At the GGA-PBEsol level, Sc6Sn2O (space group P-3m1) shows a cell volume per atom of 19 Å³ per atom.
According to EAM (force field), intermetallic Fe₄Ni₃ (space group I4/mmm, tetragonal) (remark: doubtful: it relaxed to a cell whose proportions differ from the given one's by over 8%) has a softest optical mode frequency at q = 0 (negative if unstable) of 115.8 cm⁻¹.
According to GGA-PBEsol, CS₂ (space group R3̄c, rhombohedral) (remark: doubtful: it includes the strain energy of another functional's geometry) has a ΔHf of 0.4 eV atom⁻¹.
At the HSE06+D3(BJ) level, C₆F₈O₄ (space group P1̄, triclinic) (at 6 gigapascals) shows a softest optical mode frequency at q = 0 (negative if unstable) of 77.96 cm⁻¹.
According to rVV10, C₇H₅I₂NO₂ (space group P1̄, triclinic) has a theoretical band gap of 2.5 eV.
According to GGA-PBEsol, LaWO4 (space group I41/a) has a cell volume per atom of 14 Å³ per atom.
At the HSE level, TaPtSi (tantalum platinum silicide) (space group Pnma, orthorhombic) (biaxial ε∥ = +1.5%, (001) plane) shows a theoretical band gap of 0.0 eV.
At the HSE level, Ti3Ru2In3 (space group P-62m) (remark: doubtful: it includes the strain energy of another functional's geometry) shows a ΔHf of -0.4 eV atom⁻¹.
At the GGA-PBEsol level, B2 FeRh (space group Pm-3m) shows a cell volume per atom of 13 Å³ per atom. As measured, it has a volume of 13.41 Å³/atom (diffraction).
According to HSEsol, intermetallic CaPdSn₂ (space group Cmcm, orthorhombic) has a theoretical band gap of 0.0 eV.
At the GGA-PBEsol level, WSb₄ (tungsten antimonide) (space group C2/c, monoclinic) shows an elastic-constant Debye temperature TD of 204.3 K.
According to HSE, Ti2V2C3 (space group R3m) (at 12 GPa) has a theoretical band gap of 0.0 eV.